Computed values

Q: What does r²SCAN+D3(BJ) give for BaSr2Ge3O9 (space group P4/mmm) (+4.5% biaxial strain in the (110) plane)?
A: The D(E) averaged from about 0.4 eV below to about 0.4 eV above EF is 0.179 states/eV per atom.

In the lab, unstrained InSb (F-43m) shows a volume of 33.85 Å³/atom (diffraction).
Q: What does DFT (LDA) give for wurtzite indium monoantimonide ((0001) plane strained biaxially by -1%)?
A: The V/N is 33.2 Å^3/atom.

Q: What does DFT-PBE give for ZrNbMo₂N₄ (zirconium niobium molybdenum nitride) (space group P2/m) ((001) plane strained biaxially by -0.75%)?
A: The D(E) averaged from about 0.2 eV below to about 0.2 eV above EF is 0.315 states/eV per atom.

Q: What does revTPSS give for Zn4Hg2SeSTe4 (space group C2) (remark: doubtful: it includes the strain energy of another functional's geometry)?
A: The formation energy is -0.30 eV per atom.